Simulation summary

| Compound | Symmetry | Case | Method | Remark | Result | measured |
|---|---|---|---|---|---|---|
| Ba2ZrSnO6 | P4/mmm, No. 123 | +3% uniaxial strain along [001] | LDA | doubtful | mh* (harmonic average over directions) 1.367 mₑ | - |
| HfTiSe2Te2 | - | ultrathin sheet | PBEsol | - | D(E) averaged from about 0.2 eV below to about 0.2 eV above EF 0.370 states/eV per atom | - |
| InGaPSb | Pmm2 | -1.6% biaxial strain in the (010) plane | PBEsol | - | cell parameter a 4.119 angstrom; b lattice parameter 4.300 angstrom; unit-cell edge length c 5.933 angstrom; mass density 5.330 g/cc; mean nearest-neighbour (NN) spacing 2.499 angstrom; shortest Sb–neighbor distance in the first coordination shell 2.609 angstrom | - |
| ordered TlCl0.5I0.5 | Amm2, No. 38 | -1.5% uniaxial strain along [100] | HSE06 | - | theoretical min. direct gap 2.373 eV | - |
| Ge2HfTiO6 | Fm-3m, No. 225 | - | PBE | doubtful | mh* (harmonic average over directions) 1.535 mₑ | - |
| GeSi9 | R3m | +1.6% uniaxial strain along [0001] | PBEsol | - | strain energy 2.833 meV per atom; uniaxial tensile stress (negative in compression) 2.775 GPa | - |
| Zr2CTl | P63/mmc | - | PW91 | - | theoretical band gap Eg 0.0 eV | - |
| TaAsCl | - | ultrathin sheet, +3.2% uniaxial strain along a shortest lattice vector | AM05 | doubtful: the cells may differ in a second way, such as a distortion that only some of them made, so their differences needn't come from the stated change | work function Φ 5.1 eV | - |
| Zr3Si3N8 | R3, No. 146 | - | PBEsol | - | mh* (harmonic average over directions) 1.501 mₑ | - |
| InGaNAs | R3m, No. 160 | - | PBE | - | D(E) averaged from about 0.2 eV below to about 0.2 eV above EF 0.281 states/eV per atom | - |
| HgGeSe2 | Pmn21 | - | GW (G0W0@PBE) | - | theoretical min. direct gap 0.857 eV | - |
| Ba2ZrTiO6 | P4mm, No. 99 | - | PBE | - | formation enthalpy -3.2 eV per atom | - |
| CoCu2 | Fm-3m, No. 225 | - | PBEsol | - | average volume per atom 13 A^3/atom | - |
| RuCo3 | P-6m2 | - | r2SCAN | - | magnetic moment per atom 1.5 μB per atom | - |
| HfMn6Sn6 | P6/mmm | -1.5% biaxial strain in the (0001) plane | PBE | - | D(E) averaged from about 0.4 eV below to about 0.4 eV above EF 0.535 states/eV per atom; spin polarisation in the vicinity of the Fermi level -3.47 %; largest atomic spin magnetic moment 2.320 μ_B; strain energy 7.336 meV per atom; average in-plane stress (tensile positive) -4.559 GPa | unstrained HfMn6Sn6 (P6/mmm): ordered moment 2.18 μB (powder, for Mn, 2 K, neutron diffraction) |
| B2AlSb3 | Imm2, No. 44 | - | PBE | doubtful: the gap is so narrow that the bands may be inverted | me* 0.30 mₑ | - |